DFT results

According to HSE06, magnesium-doped wurtzite ZnO (16.7% of cation sites) (fully relaxed, single Zn40Mg8O48 SQS) (remark: not checked against measurements) has a lattice constant a of 3.252 Å and a lattice constant c of 5.203 Å.
According to r²SCAN, Sc5Si3 [P63/mcm, hexagonal] has a lattice constant a of 7.888 Å and a lattice constant c of 5.834 Å. Measurements on it find a = 7.861, c = 5.812 Å (cell quoted from ICSD entry 23932).
At the PBEsol level, layered hexagonal (held flat) AlN with Zn on 6.25% of the cation sites and Mo on 2.08% of the cation sites (stress-free, one quasi-random Al44Zn3MoN48 cell) (remark: not checked against measurements) shows a lattice constant a of 3.308 Å and a lattice constant c of 4.199 Å.
According to LDA, Ruddlesden-Popper-type Sr2TiO4 ((001) film clamped to the lattice of SrRuO3, space group I4/mmm, the ideal Ruddlesden-Popper cell's axes a ≤ b) (remark: not checked against measurements) has a lattice constant a of 3.864 Å, a lattice constant b of 3.864 Å, a lattice constant c of 12.316 Å, a volume per formula unit of 91.95 Å³ and a mean bond angle at the anions that join octahedra of 180.0 degrees.
At the r²SCAN level, sphalerite-structure AlN:(Zn,Ta) with 16.7 at.% Zn and 8.33 at.% Ta relative to all cations (fully relaxed, single Al36Zn8Ta4N48 SQS) (remark: not checked against measurements) shows a lattice constant a of 4.449 Å.
According to r2SCAN+rVV10, Be,O-codoped wurtzite Al0.67Sc0.33N with 4.17% of the cation sites occupied by Be and 4.17% of the anion sites by O (fully relaxed, single Al30Sc16Be2N46O2 SQS) (remark: not checked against measurements) has a lattice constant a of 3.262 Å and a lattice constant c of 4.965 Å.
According to LDA, (Zn, Nb)-codoped GaN in the rocksalt structure (8.33% and 4.17% of cation sites, respectively) (fully relaxed, single Ga42Zn4Nb2N48 SQS) (remark: not checked against measurements) has a lattice constant a of 4.207 Å.
At the PBEsol level, Ba-doped SrTiO3 perovskite (4 Ba replacing Sr per 8 f.u.) (one quasi-random cell, (001) film clamped to the lattice of SrVO3, space group P42mc, pseudocubic axes a ≤ b) (remark: not checked against measurements; for one orientation of the dopants) shows a lattice constant a of 3.811 Å, a lattice constant b of 3.811 Å, a lattice constant c of 4.204 Å, a volume per formula unit of 61.04 Å³ and a mean bond angle at the anions that join octahedra of 167.6 degrees.
According to LDA, Hf0.5Zr0.5O2:(Al,Nb) in the polar Pca2₁ phase, on 12.5% and 12.5% of cation sites respectively (fully relaxed, single Hf12Zr12Al4Nb4O64 SQS) (remark: not checked against measurements) has a lattice constant a of 5.196 Å, a lattice constant b of 4.918 Å and a lattice constant c of 4.966 Å.
At the r²SCAN level, polar orthorhombic ZrO2 (S.G. 29, Pca21), 3.12% O site vacancies, uncompensated ((111) film, ε_biaxial = +2%, Zr32O62 per cell) (remark: not checked against measurements) shows a lattice constant a of 5.329 Å, a lattice constant b of 5.114 Å and a lattice constant c of 5.114 Å.
According to PBEsol, Ag2ScAl [Fm-3m, cubic] has a lattice constant a of 6.511 Å. Measurements on it find a = 6.564 Å.
According to RPBE, LuRh3B2 [P6/mmm] has a lattice constant a of 5.4162 Å and a lattice constant c of 3.1466 Å.
At the r2SCAN+rVV10 level, a (101)-oriented TiO2/SiO2 superlattice in the rutile structure (2/1 cation-layer sequence, stress-free, sp. gr. P21/c, ideal rutile axis convention) (remark: not checked against measurements) shows a lattice constant a of 4.415 Å, a lattice constant b of 4.439 Å, a lattice constant c of 2.886 Å, a volume per formula unit of 28.28 Å³ and a largest deviation of a cell angle from 90° of 0.5 degrees.
At the RPBE level, ScNi2Si2 [I4/mmm, tetragonal] shows a lattice constant a of 3.8489 Å and a lattice constant c of 9.673 Å. In the lab, it shows a = 3.806, c = 9.579 Å (tetragonal).
According to r²SCAN, sphalerite-structure GaN:(Mg,Ti) with 16.7 at.% Mg and 16.7 at.% Ti relative to all cations (fully relaxed, single Ga32Mg8Ti8N48 SQS) (remark: not checked against measurements) has a lattice constant a of 4.548 Å.
According to r2SCAN+rVV10, Ba-doped SrTiO3 perovskite (3 Ba replacing Sr per 4 f.u.) (lowest arrangement found, (111) film at -2% biaxial strain, space group Pm, pseudocubic axes a ≤ b ≤ c) (remark: not checked against measurements; for one orientation of the dopants) has a lattice constant a of 3.937 Å, a lattice constant b of 3.939 Å, a lattice constant c of 3.939 Å, a volume per formula unit of 61.05 Å³, a mean bond angle at the anions that join octahedra of 174.3 degrees and a largest deviation of a cell angle from 90° of 1.2 degrees.
According to r²SCAN, HfSb [Cmcm] (axes a < b < c) has a lattice constant a of 3.795 Å, a lattice constant b of 10.401 Å and a lattice constant c of 13.953 Å.
According to r2SCAN+rVV10, wurtzite GaN with Lu on 16.7% of the cation sites (stress-free, one quasi-random Ga40Lu8N48 cell) (remark: not checked against measurements) has a lattice constant a of 3.265 Å and a lattice constant c of 5.229 Å.
According to LDA, rutile TiO2 with 1 Be_Ti and 1 V_O per 8-f.u. cell (lowest-energy arrangement identified, zero stress, space group P1, ideal rutile cell setting with a ≤ b) (remark: not checked against measurements) has a lattice constant a of 4.568 Å, a lattice constant b of 4.588 Å, a lattice constant c of 2.903 Å, a volume per formula unit of 30.41 Å³ and a largest deviation of a cell angle from 90° of 1.7 degrees.
According to r2SCAN+rVV10, Hf-doped rocksalt AlN with Hf on 18.8% of cation sites and charge-compensating cation vacancies on 6.25% (fully relaxed, single Al36Hf9N48 SQS) (remark: not checked against measurements) has a lattice constant a of 4.173 Å.
At the PBEsol level, polar o-ZrO2 with 6.25% of the cations replaced by Ti ((001)-oriented film at -1% biaxial strain, single Zr30Ti2O64 special quasirandom structure) (remark: not checked against measurements) shows a lattice constant a of 5.196 Å, a lattice constant b of 4.980 Å and a lattice constant c of 5.087 Å.
At the PBEsol level, fluorite-type LuH2 [Fm-3m] shows a lattice constant a of 4.958 Å. Measurements on LuH2 (Fm-3m) find a = 5.033 Å (fluorite type).
At the r2SCAN+rVV10 level, scandium-doped wurtzite AlN (25% of cation sites) ((0001)-oriented film at 0% biaxial strain, single Al36Sc12N48 special quasirandom structure) (remark: not checked against measurements) shows a lattice constant a of 3.220 Å and a lattice constant c of 4.997 Å.
According to LDA, layered hexagonal (held flat) Al0.75Sc0.25N with La on 16.7% of the cation sites (clamped to the wurtzite phase's (0001) plane at 0% biaxial strain, one quasi-random Al28Sc12La8N48 cell) (remark: not checked against measurements) has a lattice constant a of 3.340 Å and a lattice constant c of 4.764 Å.
At the PBEsol level, anatase TiO2 with 3 Si for Ti in 8 formula units (one quasi-random cell, stress-free, space group P2, the ideal anatase cell's axes a ≤ b) (remark: not checked against measurements) shows a lattice constant a of 3.673 Å, a lattice constant b of 3.673 Å, a lattice constant c of 9.140 Å, a volume per formula unit of 30.83 Å³ and a largest deviation of a cell angle from 90° of 0.2 degrees.
At the PBEsol level, rock-salt lanthanum monoselenide (remark: without dispersion, so weakly bound layers or chains may lie too far apart) shows a lattice constant a of 6.021 Å. In experiments on LaSe (Fm-3m), a = 6.066 Å (NaCl type).
At the r²SCAN level, polar orthorhombic (Pca21) Hf0.5Zr0.5O2 with Sr on 6.25% of the cation sites and compensating vacancies on 3.12% of the O sites ((111) film at -2% biaxial strain, one quasi-random Hf15Zr15Sr2O62 cell) (remark: not checked against measurements) shows a lattice constant a of 5.248 Å, a lattice constant b of 5.035 Å and a lattice constant c of 5.108 Å.
According to PBEsol, h-BN-like AlN with 16.7% Sb substitution on the cation sublattice, layers constrained to be planar (fully relaxed, single Al40Sb8N48 SQS) (remark: not checked against measurements) has a lattice constant a of 3.434 Å and a lattice constant c of 4.269 Å.
According to RPBE, Cu3Au-type TaIr3 has a lattice constant a of 3.9399 Å. As measured, it has a = 3.886 Å (diffraction).
According to r2SCAN+rVV10, HfO2 (polar orthorhombic Pca2₁) doped with Mg on 6.25% of the cation sublattice and charge-balanced by vacancies on 3.12% of O sites (fully relaxed, single Hf30Mg2O62 SQS) (remark: not checked against measurements) has a lattice constant a of 5.204 Å, a lattice constant b of 5.024 Å and a lattice constant c of 5.059 Å.
At the r²SCAN level, layered h-AlN (constrained flat) with 16.7% Sc on the cation sublattice and the dopants restricted to every other c-plane (Al40Sc8N48 supercell, zero stress) shows a lattice constant a of 3.365 Å and a lattice constant c of 4.219 Å.
According to r²SCAN, wurtzite AlN with Ti on 2.08% of the cation sites and C on 2.08% of the anion sites (stress-free, one quasi-random Al47TiCN47 cell) (remark: not checked against measurements) has a lattice constant a of 3.116 Å and a lattice constant c of 4.979 Å.